Computed values

At the r2SCAN+U level, orthorhombic Tl2Ba2CuO6 (space group Cmce) shows a mean atomic volume of 16.1 A^3/atom. In the lab, Tl2Ba2CuO6 (Cmce) shows a volume of 15.87 Å³/atom (diffraction).

According to r2SCAN meta-GGA, ZrAs2O7 (space group C2/c) has a mean atomic volume of 14.3 A^3/atom.